{"formula": "trigonal SnSi5C6", "sg": "#156", "xc": "HSE06@PBE", "computed largest energy gap near the Fermi level [eV]": 1.791, "computed HOMO-LUMO energy gap ΔEHL [eV]": 1.791}
{"formula": "wurtzite BeTe", "sg": "P63mc", "observed": "BeTe (zinc blende, F-43m): band gap = 2.8 eV (300 K, indirect, optical reflection)", "xc": "hybrid DFT (HSE06)", "computed largest energy gap near the Fermi level [eV]": 2.894, "computed HOMO-LUMO energy gap ΔEHL [eV]": 2.894}
{"formula": "willemite-II silicon nitride", "case": "neutral interstitial Li, 28-atom simulation cell", "observed": "undoped Si3N4 (amorphous): band gap = 5.0 eV (approximate value)", "xc": "r²SCAN+rVV10", "computed largest energy gap near the Fermi level [eV]": 3.018, "computed HOMO-LUMO energy gap ΔEHL [eV]": 0.000}
{"formula": "tetragonal lithium metaborate", "case": "neutral O vacancy, 32-atom simulation cell", "observed": "undoped LiBO2 (P21/c): optical gap = 7.56 eV (vacuum-UV transmission cutoff)", "xc": "PBEsol+D3", "computed largest energy gap near the Fermi level [eV]": 5.039, "computed HOMO-LUMO energy gap ΔEHL [eV]": 5.039}